Crystal & Space group & Case & Theory & Result & lab value \\
\hline
TlAlPAs & Cm & - & GW (G0W0@r²SCAN) & calculated lowest direct bandgap 0.855 eV & - \\
C$_{4}$H$_{10}$N$_{2}$O$_{4}$ & P2$_{1}$2$_{1}$2$_{1}$ & under an applied pressure of 2 GPa & rVV10 & calculated lowest direct bandgap 4.768 eV & C4H10N2O4 (P212121) at ambient pressure: optical gap 5.1 eV (single crystal, UV-vis absorbance and diffuse reflectance edge) \\
ZnO & - & (10-10) in-plane biaxial strain of +2.4%, no out-of-plane cell relaxation & HSE06 & calculated lowest direct bandgap 2.319 eV; directionally averaged hole effective mass (harmonic mean) 0.746 m₀; strain energy E$_{s}$ 12.45 meV atom⁻¹; ⟨σ$_{∥}$⟩ (tension positive) 6.964 GPa & unstrained ZnO (wurtzite, P63mc): band gap 3.37 eV, hole mass 0.59 m_e \\
YInCO & P63mc & - & AM05 & calculated lowest direct bandgap 1.186 eV & - \\